Simulation summary

[DFT-PBEsol] ZnHgCd3Te5 (Cm, monoclinic): speed of sound (shear waves, polycrystal) = 1.578 km/s, elastic Debye temperature θD = 164.7 K
[DFT-PBEsol] PdNi (P-6m2, hexagonal): speed of sound (shear waves, polycrystal) = 2.429 km/s, elastic Debye temperature θD = 348.4 K
[DFT-PBEsol] CsGeBrI2 (Cm, monoclinic): speed of sound (shear waves, polycrystal) = 1.308 km/s, elastic Debye temperature θD = 127.4 K
[rev-vdW-DF2] Sr2Rb2Cl3I3 (Pmmm, orthorhombic): speed of sound (shear waves, polycrystal) = 1.628 km/s, elastic Debye temperature θD = 153.6 K
[DFT-PBEsol] InLiOTe (Pmm2, orthorhombic): speed of sound (shear waves, polycrystal) = 1.387 km/s, elastic Debye temperature θD = 168.0 K
[vdW-DF-C09] open-framework silicon (Si24): speed of sound (shear waves, polycrystal) = 4.557 km/s, elastic Debye temperature θD = 537.4 K; vs lab value: Si (Fd-3m): transverse speed of sound = 5420 m/s (average value); Si (phase not stated): Debye temperature = 645 K (low temperature limit)
[DFT-PBEsol] Mo2VLa (P2/m, monoclinic): speed of sound (shear waves, polycrystal) = 1.769 km/s, elastic Debye temperature θD = 222.1 K
[revPBE] BiYLi2S4 (C2/m, monoclinic): speed of sound (shear waves, polycrystal) = 2.490 km/s, elastic Debye temperature θD = 293.9 K
[DFT-PBEsol] NbP (P63/mmc), started as NiAs type: speed of sound (shear waves, polycrystal) = 4.177 km/s, elastic Debye temperature θD = 554.1 K
[DFT-PBEsol] AlGaInN3 (Cm, monoclinic): speed of sound (shear waves, polycrystal) = 3.923 km/s, elastic Debye temperature θD = 564.5 K
[DFT-r2SCAN] AlB2N2P (P3m1, trigonal): speed of sound (shear waves, polycrystal) = 6.624 km/s, elastic Debye temperature θD = 1035 K
[r2SCAN+D3(BJ)-ATM] Al3AsSb2 (P3m1, trigonal): speed of sound (shear waves, polycrystal) = 2.912 km/s, elastic Debye temperature θD = 321.8 K
[GFN1-xTB (tight binding)] Si6Ge5Sn (Cm, monoclinic): speed of sound (shear waves, polycrystal) = 3.030 km/s, elastic Debye temperature θD = 351.2 K
[r2SCAN+D3(BJ)-ATM] Al2AsSb (P3m1, trigonal): speed of sound (shear waves, polycrystal) = 3.056 km/s, elastic Debye temperature θD = 342.3 K
[DFT-PBE] CuPt-ordered GaAlAs2: speed of sound (shear waves, polycrystal) = 3.050 km/s, elastic Debye temperature θD = 350.8 K
[DFT-PBEsol] zinc telluride (P6_422, hexagonal): speed of sound (shear waves, polycrystal) = 2.134 km/s, elastic Debye temperature θD = 242.2 K; vs lab value: ZnTe (cubic, F-43m): Debye temperature = 225 K (single crystal)
[DFT (LDA)] B3PAsSb (P3m1, trigonal): speed of sound (shear waves, polycrystal) = 4.872 km/s, elastic Debye temperature θD = 661.6 K
[DFT-PBEsol] AlCoCu (Pmmm, orthorhombic): speed of sound (shear waves, polycrystal) = 3.336 km/s, elastic Debye temperature θD = 462.8 K
[DFT (LDA)] fcc gold: speed of sound (shear waves, polycrystal) = 1.111 km/s, elastic Debye temperature θD = 147.6 K; vs lab value: transverse speed of sound = 1.18 km/s, Debye temperature = 165 K (compiled low-temperature limit)
[DFT-PBEsol] Al5P3As2 (I-4m2, tetragonal): speed of sound (shear waves, polycrystal) = 3.835 km/s, elastic Debye temperature θD = 458.0 K
[DFT-PBEsol] alpha-MoSi2 (I4/mmm): speed of sound (shear waves, polycrystal) = 5.474 km/s, elastic Debye temperature θD = 756.9 K; vs lab value: Debye temperature = 684 K
[PBE+D3] Al (Fm-3m): speed of sound (shear waves, polycrystal) = 3.620 km/s, elastic Debye temperature θD = 478.0 K; vs lab value: transverse speed of sound = 3.08 km/s (293 K, isotropic solid), Debye temperature = 390 K (fcc, 298 K)
[DFT-PBEsol] BC2As (Pmm2, orthorhombic): speed of sound (shear waves, polycrystal) = 6.444 km/s, elastic Debye temperature θD = 1007 K
[GFN1-xTB (tight binding)] 2H-silicon carbide (P6_3mc, hexagonal), initial structure: wurtzite: speed of sound (shear waves, polycrystal) = 6.721 km/s, elastic Debye temperature θD = 987.4 K; vs lab value: SiC (3-layer polytype, F-43m): Debye temperature = 1110 K (calorimetric, T→0 limit from published cryogenic heat capacities); SiC (phase not stated): transverse speed of sound = 7.3 km/s